* Sc3Ta2N4 [P-3m1]: DFT-r2SCAN volume 12 Å³ per atom
* Pd3Zn4 [Immm, orthorhombic]: DFT-r2SCAN volume 14 Å³ per atom
* EuMg2SbO6 [R3]: DFT-r2SCAN volume 12 Å³ per atom
* carborundum [Pbam, orthorhombic]: DFT-PBE volume 11 Å³ per atom; vs experiment: SiC (R3m): volume 10.36 Å³/atom (diffraction)